According to vdW-DF2, Fe₂(SeO₃)₃ (#176) has a lattice parameter a of 8.094 Å and a unit-cell edge length c of 7.593 Å. Experimentally, it has a = 7.872, c = 7.326 Å (single crystal, single-crystal X-ray diffraction).

At the LAK level, monazite NdPO₄ shows a lattice parameter a of 6.454 Å, a lattice parameter b of 7.023 Å, a unit-cell edge length c of 8.199 Å and an angle β between lattice vectors a and c of 126.25 °. Measurements on it find b = 6.95 Å (diffraction, on the paper's own axes).

At the r²SCAN level, rutile OsO₂ shows an E_form of -1.06 eV atom⁻¹. Measurements on it find a formation enthalpy of -70.4 kcal/mol (298 K).

At the vdW-DF3-opt2 level, ordered Ba₀.₅Sr₀.₅TiO₃ (#225) shows a calculated bandgap energy of 1.82 eV. Experimentally, Ba0.5Sr0.5TiO3 (alloy, Pm-3m) has an optical gap of 3.2 eV (film, spin-coated at 8000 rpm on Si, annealed at 850 C, Tauc plot from reflectance).

At the AM05 level, Eu₂O₂(SO₄) (#15) shows a lattice parameter a of 13.604 Å, a lattice parameter b of 4.211 Å, a unit-cell edge length c of 8.174 Å and an angle β between lattice vectors a and c of 107.90 °.

At the vdW-DF3-opt2 level, fluorite-type SrF₂ shows a lattice parameter a of 5.787 Å. When SrF2 (Fm-3m) is measured, a = 5.8 Å (300 K).

At the vdW-DF2 level, rhombohedral TiF₃ shows a calculated bandgap energy of 0.00 eV.

According to G₀W₀@r2SCAN, orthorhombic BaBr₂ (#62) (on the r2SCAN+rVV10 structure) has a calculated bandgap energy of 6.77 eV.